Simulation summary

DFT-PBEsol gives Mg2Pt4AlGa3 in C2/c a volume of 16.6 Å³/atom.

DFT-HSE06 predicts that Ag3Sn2 in No. 12 has a volume of 21.9 Å³/atom.

DFT-PBEsol gives KAgHgS2 in No. 12 (-1.5% (010) biaxial strain) a volume of 25.7 Å³/atom.

MACE-MPA-0 (machine-learned potential) gives PdCu2Te6 in No. 162 a volume of 24.2 Å³/atom.

DFT-r2SCAN gives RbBrF6 in No. 166 a volume of 16.7 Å³/atom.

DFT-PBEsol gives Sc4PTeSeS in No. 10 a volume of 19.7 Å³/atom.

DFT-HSE06 predicts that Nb3Ru5Cu4 in No. 47 has a volume of 13.8 Å³/atom.

DFT-PBEsol gives Ta2Zn in No. 69 (uniaxial strain ε = -1% along [010]) a volume of 16.4 Å³/atom.

SevenNet-l3i5 (machine-learned potential) gives SrTa2O6 in No. 12 (+0.5% (100) biaxial strain) a volume of 15.2 Å³/atom. When unstrained SrTa2O6 (Pnma) is measured, the volume is 13.12 Å³/atom (diffraction).

MACE-MPA-0 (machine-learned potential) gives LaBiO4 in No. 15 (uniaxial strain ε = +1% along [010]) a volume of 15.3 Å³/atom.

GAM gives MgPd5In2 in No. 139 a volume of 17.4 Å³/atom.

SOGGA predicts that Ba4AsCl5 in No. 71 has a volume of 34.7 Å³/atom.

PET-MAD-S 1.6+D3(BJ) (machine-learned potential) predicts that H8As2ClF in No. 216 has a volume of 11.5 Å³/atom.

DFT-r2SCAN gives CaIn4As2 in No. 12 a volume of 25.8 Å³/atom.

DFT-HSE06 gives Mg5Zn3S8 in No. 6 a volume of 21.6 Å³/atom.

rVV10 gives C5H5ClIAs in No. 11 (at p = 1 GPa) a volume of 14.8 Å³/atom.

DFT (LDA) gives SiSn in P63mc a volume of 26.2 Å³/atom.

MS2 predicts that Ga2Al2P3Sb in No. 160 has a volume of 22.3 Å³/atom.

rVV10 gives C2H8CdI2N4O2 in No. 14 a volume of 13.6 Å³/atom.

DFT-r2SCAN gives Ga4C2SSe in I-4 a volume of 16.4 Å³/atom.

PET-MAD-S 1.6 (machine-learned potential) gives Pd8SbP2 in C2/m a volume of 15.4 Å³/atom.

MACE-MPA-0 (machine-learned potential) gives HfGeW2Si2 in Amm2 a volume of 15.5 Å³/atom.

MACE-MPA-0 (machine-learned potential) gives LaAlBi2 in No. 191 a volume of 30.7 Å³/atom.

MACE-MPA-0 (machine-learned potential) gives Y3Se2S2 in No. 12 a volume of 27.1 Å³/atom.

DFT-r2SCAN gives Co3Zn2Ga in No. 164 a volume of 11.4 Å³/atom.

DFT-r2SCAN gives In2GaAlN4 in No. 44 (+1% (001) biaxial strain) a volume of 13.5 Å³/atom.

DFT-PBEsol predicts that H6InGaN2F6 in No. 8 (-1% (001) biaxial strain) has a volume of 9.8 Å³/atom.

r2SCAN+D3(BJ) predicts that urea phase I (CH4N2O) (at p = 1 GPa) has a volume of 8.3 Å³/atom. Experiment gives CH4N2O (P-421m) at ambient pressure a volume of 9.11 Å³/atom (293 K, diffraction).

DFT-PBEsol gives Ba3Nb2SnO9 in P-3m1 (-1% biaxial strain in the (10-10) plane) a volume of 13.6 Å³/atom.

WC predicts that Mg4CuGa in I422 (at 2 GPa) has a volume of 18.2 Å³/atom.

MACE-MPA-0 (machine-learned potential) predicts that Ti2Ag in No. 139 has a volume of 17.2 Å³/atom.

DFT-PBEsol gives Co5CuAl4 in No. 123 a volume of 11.2 Å³/atom.